{"compound": "SnCo2Mg", "space_group": "I4/mmm, No. 139", "method": "r²SCAN", "net magnetization [μB per atom]": 0.00}
{"compound": "marcasite LiO2", "method": "r²SCAN", "density [g/cc]": 2.41, "E_hull (compound itself excluded from the hull) [meV atom⁻¹]": 41, "crystal binding energy relative to isolated atoms [eV per atom]": 3.41}
{"compound": "MnSO4", "space_group": "Cmcm, No. 63", "experiment": "volume 12.09 Å³/atom (diffraction)", "method": "r²SCAN+U", "atomic volume [Å^3/atom]": 12.1}
{"compound": "GeNbO4", "space_group": "I4_1/a, No. 88", "method": "r²SCAN+rVV10", "net magnetization [μB per atom]": 0.00}
{"compound": "IrFe2P", "space_group": "I-4, No. 82", "method": "r²SCAN", "calculated bandgap energy [eV]": 0.00}
{"compound": "LaSmAl", "space_group": "Pnma", "method": "r²SCAN", "formation energy [eV per atom]": -0.31}
{"compound": "SrBaOI2", "space_group": "Ima2, No. 46", "method": "r²SCAN", "atomic volume [Å^3/atom]": 34.4}
{"compound": "CrThH8", "space_group": "Amm2, No. 38", "method": "PBE", "calculated bandgap energy [eV]": 0.00}
{"compound": "SnCuRe2Sb4", "space_group": "I-42m, No. 121", "method": "r²SCAN", "atomic volume [Å^3/atom]": 28.5}
{"compound": "Pd5Ba", "space_group": "P6/mmm, No. 191", "method": "r²SCAN", "atomic volume [Å^3/atom]": 19.3}
{"compound": "Zn2LuLiO4", "space_group": "R3m, No. 160", "method": "the learned potential PET-MAD, at its own relaxed structure and not DFT's", "V0 (MLIP-relaxed structure) [Å^3/atom]": 12.12, "E_f (MLIP energies, MLIP-relaxed geometries) [eV per atom]": -2.375, "formation energy with respect to competing phases, with relaxations and energies from the same ML interatomic potential [meV atom⁻¹]": 54}
{"compound": "H3PO", "space_group": "R3m, No. 160", "method": "r²SCAN+D4", "formation energy [eV per atom]": -0.54}